{"formula": "Zr2MoMg", "sg": "P4/mmm", "xc": "HISS", "average DOS within approximately ±0.2 eV of the Fermi level [states/eV per atom]": 0.682, "average Fermi velocity [10⁵ m/s]": 3.719}
{"formula": "SrCaTi2O6", "sg": "Imm2", "xc": "HSE06 hybrid DFT", "V/N [Å^3/atom]": 11.5}
{"formula": "Hf2SnSb3", "sg": "P-4m2", "case": "+2.25% (100) biaxial strain", "xc": "N12", "average DOS within approximately ±0.2 eV of the Fermi level [states/eV per atom]": 0.353, "energy difference ΔE with respect to the unstrained lattice [meV per atom]": 11.39, "⟨σ_∥⟩ (tension positive) [GPa]": 3.484}
{"formula": "Nb3Mo", "sg": "Immm", "xc": "HSE06 hybrid DFT", "V/N [Å^3/atom]": 17.1}
{"formula": "LaCuO2", "sg": "P63/mmc", "xc": "HSE06+BSE", "remark": "doubtful", "ground-state direct-exciton binding energy [eV]": 0.812, "lowest bright exciton energy [eV]": 3.365, "n(589 nm) with excitonic effects": 2.300}
{"formula": "LiZnSO4F", "sg": "C2/c", "xc": "r²SCAN+D3(BJ)-ATM", "computed VBM–CBM gap [eV]": 5.56}
{"formula": "dicopper tin trisulfide", "sg": "Imm2", "case": "+1% (001) biaxial strain", "xc": "MACE-MPA-0 (machine-learned potential)", "lowest zone-center optical phonon frequency (negative if imaginary) [1/cm]": 69.15}
{"formula": "LiGaS2", "sg": "I-42d", "xc": "HSE06 hybrid DFT", "electron effective mass [mₑ]": 0.35}
{"formula": "LiTaN2", "sg": "I-42d", "xc": "r2SCAN meta-GGA", "V/N [Å^3/atom]": 13.1}
{"formula": "ZnVO3", "sg": "Cmcm", "xc": "GGA-PBEsol", "lowest zone-center optical phonon frequency (negative if imaginary) [1/cm]": 80.25}
{"formula": "Cu2NiGeS4", "sg": "I-4", "xc": "r2SCAN meta-GGA", "lowest zone-center optical phonon frequency (negative if imaginary) [1/cm]": 90.97}
{"formula": "NbTi3C2Si2", "sg": "Pmm2", "xc": "r²SCAN+SOC", "average DOS within approximately ±0.2 eV of the Fermi level [states/eV per atom]": 0.611}
{"formula": "PbZn3TeSSe2", "sg": "Cm", "xc": "HSEsol", "computed minimum direct band gap [eV]": 2.393}
{"formula": "SrMn2P2", "sg": "P-3m1", "case": "with the lattice vectors of CaMn2P2", "xc": "GGA-PBEsol", "nearest-neighbor distance averaged over all atoms [angstrom]": 2.322, "mean distance between the strontium site and the 6 closest atoms [angstrom]": 2.897}
{"formula": "CuRhPt2Al4", "sg": "P4mm", "xc": "PET-OMat-S (machine-learned potential)", "remark": "without LO-TO splitting", "maximum zone-center phonon frequency (no LO-TO splitting) [1/cm]": 359}
{"formula": "GaAl5P6", "sg": "C222", "xc": "GGA-PBEsol", "Voigt–Reuss–Hill shear modulus [GPa]": 46.85, "E_Hill [GPa]": 119.1, "ν (Hill average)": 0.271, "calculated Vickers hardness (empirical relation) [GPa]": 7.074, "polycrystalline longitudinal sound velocity [km/s]": 7.505}
{"formula": "vacancy-ordered double perovskite rubidium hexachlorostannate(IV)", "lab value": "highest zone-centre phonon = 318.2 cm⁻¹ (single crystal, 295 K, Raman)", "xc": "r2SCAN meta-GGA", "remark": "without LO-TO splitting", "maximum zone-center phonon frequency (no LO-TO splitting) [1/cm]": 308}
{"formula": "InGaSTe", "sg": "P-3m1", "xc": "r²SCAN+D3(BJ)", "remark": "without LO-TO splitting", "maximum zone-center phonon frequency (no LO-TO splitting) [1/cm]": 281}
{"formula": "Mg3HgS4", "sg": "Cmmm", "xc": "r²SCANh+SOC", "V/N [Å^3/atom]": 18.5}
{"formula": "RbCsAg3AuSb2", "sg": "Cm", "xc": "HISS+SOC", "computed VBM–CBM gap [eV]": 1.55}
{"formula": "CdMgSSe", "sg": "Pm", "xc": "GGA-PBEsol", "static dielectric constant κ": 8.4}
{"formula": "Zn5Se4Te", "sg": "I-4m2", "case": "+2% biaxial strain in the (100) plane, other dimensions held", "xc": "r²SCAN+D4", "energy difference ΔE with respect to the unstrained lattice [meV per atom]": 8.450, "⟨σ_∥⟩ (tension positive) [GPa]": 2.746}
{"formula": "Pb5Se4Te", "sg": "R-3m", "xc": "GFN1-xTB (tight binding)", "lowest zone-center optical phonon frequency (negative if imaginary) [1/cm]": -53.78}
{"formula": "Cs2SI4", "sg": "I4/mmm", "xc": "PET-MAD-S 1.6 (machine-learned potential)", "V/N [Å^3/atom]": 51.5}
{"formula": "Na2Zn2PAs", "sg": "P-6m2", "xc": "GGA-PBEsol", "remark": "doubtful", "mean high-frequency relative permittivity": 11.44, "phonon thermal conductivity along the c-axis at 300 K [W/(m·K)]": 0.529, "n_∞ (orientational average)": 3.382}
{"formula": "La2CuPtAu2Ge4", "sg": "C222", "xc": "vdW-DF-C09", "remark": "doubtful: it includes the strain energy of another functional's geometry", "formation energy from the elements [eV/atom]": -0.65}
{"formula": "CaCdF4", "sg": "I41/amd", "xc": "DSH", "computed VBM–CBM gap [eV]": 9.88}
{"formula": "WVSi2", "sg": "P-6m2", "xc": "SCAN", "formation energy from the elements [eV/atom]": -0.10}
{"formula": "ZrSn2", "sg": "I4/mcm", "xc": "HSE06 hybrid DFT", "formation energy from the elements [eV/atom]": -0.28}
{"formula": "C6Br4O6Ru2", "sg": "C2/m", "xc": "r²SCAN+rVV10", "V/N [Å^3/atom]": 18.9}
{"formula": "RbNaZnO2", "sg": "C2/c", "xc": "r²SCAN+D3(BJ)", "remark": "without LO-TO splitting", "maximum zone-center phonon frequency (no LO-TO splitting) [1/cm]": 541}
{"formula": "IrRhAl2", "sg": "Fm-3m", "xc": "DFT-LDA", "formation energy from the elements [eV/atom]": -1.04}